First-principles data

Crystal  Space group  Case  Method  Remark  Result  experiment
CdZn2HgSTe3  Amm2  -  HSE06  -  reciprocal of the direction-averaged inverse hole effective mass 0.202 m_e; mixing energy relative to CdHg3STe3 and CdZn3STe3 in the Amm2 structure 8.329 meV/atom  -
ilmenite-type ZnGeO3  -  (11-20)-plane biaxial strain: +3%  PBEsol  doubtful: a label or description may not fit the structure that was computed  mean atomic volume 10.3 Å^3/atom  -
Ga2Al3N3P2  R3m, No. 160  -  LDA  -  enthalpy of formation -0.76 eV per atom  -
Cd2MnS3  P6_3mc, No. 186  -  MACE-MPA-0 (machine-learned potential)  not the ground state  mean atomic volume 25.0 Å^3/atom  -
YMoGe  P4/nmm, No. 129  keeping the YTaGe lattice  HSE06  -  net magnetization 0.21 μ_B/atom  -
NiRhAl2  R3m, No. 160  -  HSE06  -  enthalpy of formation -0.32 eV per atom  -
RbAg5  P6/mmm, No. 191  -  PBEsol  -  mean atomic volume 21.6 Å^3/atom  -
β-cristobalite SiO2  I-42d, No. 122  under uniaxial strain of +2% in the [110] direction  r²SCAN+rVV10  -  mean atomic volume 14.7 Å^3/atom  unstrained SiO2 (P3121): volume 12.56 Å³/atom (diffraction)
SrCa2Ga  P4/mmm  -  r2SCAN  -  electrical resistivity at 300 K 27.0 micro-ohm cm  -
Hg2Zn4S5Se  R3m, No. 160  ε_biax = +2% in the (0001) plane, all other strains zero  HSE06  -  theoretical minimum direct band gap 1.495 eV; strain energy 7.973 meV/atom; mean biaxial stress (tension positive) 2.732 GPa  -
TiRhCu  C2/c, No. 15  (010)-plane biaxial strain: +4.5%  r²SCAN+D3(BJ)-ATM  -  electronic density of states near the Fermi level (within about 0.2 eV) 0.506 states/eV per atom; strain energy 55.17 meV/atom; mean biaxial stress (tension positive) 13.25 GPa  -
KVF2Cl2  P4/mmm, No. 123  -  PET-OMat-S (machine-learned potential)  -  bulk elastic modulus 44 GPa  -